Zn3MnO4 [Pmmm]; HSE06; computed band gap: 1.28 eV
MnSi2 [P4/mmm]; PBEsol; computed band gap: 0.00 eV
InGaS3 [P6_1]; WC; computed band gap: 2.04 eV; vs experiment: band gap 2.73 eV (imaging spectroscopic ellipsometry)
Ti [R-3m]; r²SCAN-L; computed band gap: 0.00 eV; vs experiment: Ti (hexagonal): band gap 0 eV (a metal, no gap)